Calculated properties

When cubic CrN is calculated with B3LYP (remark: in its own antiferromagnetic order), the magnetization M is 0.00 μB per atom.

When Ag3PO4 in P-43n is calculated with PBE+D3, the unit cell dimension a is 6.034 Å. As measured, it has a = 6.01 Å (H2_1, diffraction).

When chalcopyrite CuGaTe2 is calculated with HSE06+D3, the elastic stiffness c33 is 84.7 GPa, the elastic stiffness c44 is 38.3 GPa and the elastic stiffness c66 is 38.3 GPa.

We ran r2SCAN+D4 on orthorhombic Ni2Si and found that its elastic stiffness c33 is 374 GPa, its elastic stiffness c44 is 66.5 GPa and its elastic stiffness c66 is 82.3 GPa.

When austenitic Ni2MnGa is calculated with rev-vdW-DF2, the magnetization M is 1.01 μB per atom. In the lab, Ni2MnGa (Fm-3m) shows a saturation moment per atom of 1.04 μB.

When galena (PbS) in #225 is calculated with HSE06+D3, the bulk modulus B is 64 GPa. Measurements on it find a bulk modulus of 52 GPa.

When half-Heusler TiCoSb is calculated with B3LYP, the bulk modulus B is 145 GPa.

We ran r2SCAN+D3 on CoS2 in #205 and found that its bulk modulus B is 123 GPa. When CoS2 (Pa-3) is measured, the bulk modulus is 118.3 GPa (cattierite, single crystal, linear P-V fit to 3.6 GPa, static compression).

We ran DFT-PBEsol on D024 HfPd3 in P63/mmc and found that its unit cell dimension a is 5.584 Å and its c is 9.154 Å. As measured, it has a = 5.595, c = 9.192 Å (DO24).

We ran r2SCAN+D4 on calcite-type GaBO3 and found that its E_f is -2.39 eV/atom.

We ran BLYP on TlGaTe2 in I4/mcm and found that its E_f is -0.40 eV/atom.

We ran HSEsol on B1 SrTe and found that its elastic stiffness c33 is 87.4 GPa, its elastic stiffness c44 is 16.1 GPa and its elastic stiffness c66 is 16.1 GPa.

We ran AM05 on zinc-blende CdTe and found that its bulk modulus B is 38 GPa. In the lab, CdTe (F-43m) shows a bulk modulus of 42.5 GPa (zincblende, ultrasonic).

When CrB-type PrNi is calculated with HSEsol, the E_f is -0.27 eV/atom. In the lab, PrNi (Cmcm) shows a formation enthalpy of -56.2 kJ/mol (by direct synthesis calorimetry).

When FeI2 in P-3m1 (on the r2SCAN+U+rVV10 structure) is calculated with PBE0, the calculated direct gap E_g^dir is 3.55 eV.

When Ba2BiFeS5 in #62 is calculated with hybrid DFT (HSE06), the E_f is -1.39 eV/atom.